{"formula": "rhombohedral Ni2AuSn4", "sg": "R-3m", "xc": "r2SCAN", "mass per unit volume [g/cm^3]": 9.51, "energy relative to the most stable decomposition products [meV per atom]": -8, "cohesive energy of the solid [eV/atom]": 3.86, "electronic density of states at the Fermi level N(EF) [per eV per atom]": 0.36}
{"formula": "rhombohedral Ba2CuO2Cl", "sg": "R-3m", "experiment": "volume 24.99 Å³/atom (diffraction)", "xc": "r2SCAN", "V/N [Å3/atom]": 25}
{"formula": "Tl2Hg7Te10", "sg": "P-4m2", "xc": "PBE", "total magnetic moment per atom [μB per atom]": 0.0}
{"formula": "ErVO4", "sg": "I41/a", "xc": "derived from our DFT code (HSE06), and from the study of self-trapping (r2SCAN, with the carrier's self-interaction removed)", "remark": "4f levels left out", "computed band gap Eg less the depth of the STH state [eV]": 3.21}
{"formula": "LaMgSn", "sg": "Pnma", "case": "(102) surface", "xc": "r2SCAN", "surface energy γ [J/m²]": 0.8}
{"formula": "cubic KPt2", "sg": "Fd-3m", "xc": "PBE", "total magnetic moment per atom [μB per atom]": 0.0}
{"formula": "GaAs: the GaAs(110) surface with 1 O, 1 S and 2 H added, structure 1f8210", "xc": "Our DFT code (PBEsol)", "net change in energy since the start [eV]": -1.83}
{"formula": "trigonal ZrMo2O8", "sg": "P-3m1", "experiment": "ZrMo2O8 (phase not stated): density 3.9 g/cm³", "xc": "r2SCAN+rVV10", "mass per unit volume [g/cm^3]": 4.07, "energy relative to the most stable decomposition products [meV per atom]": 33, "cohesive energy of the solid [eV/atom]": 6.24}
{"formula": "Sn in Ag at 620 °C and −1.5 GPa", "xc": "VASP (PBE)", "remark": "positive pressure is hydrostatic tension", "impurity–vacancy binding energy [eV]": 0.265, "energy barrier for exchange [eV]": 0.463, "effective attempt frequency [THz]": 1.90, "log base 10 of the solute diffusivity in square centimeters per second": -9.828}
{"formula": "orthorhombic Pr3Pd6Ga2", "sg": "Immm", "xc": "r2SCAN", "V/N [Å3/atom]": 20}
{"formula": "tetragonal Li2SnF6", "sg": "P42/mnm", "xc": "r2SCAN", "V/N [Å3/atom]": 11}
{"formula": "tetragonal Ba2YCu3O6", "case": "O_i center", "xc": "r2SCAN", "single-atom oxygen binding energy in the host [eV]": 1.12, "change in cell volume induced by one extra oxygen atom [Å³]": 0.2, "Δμ_tot of the cell upon incorporation of a single O atom [Bohr magnetons]": 0.00, "abs(ΔV) for one added O atom [Å³]": 0.2}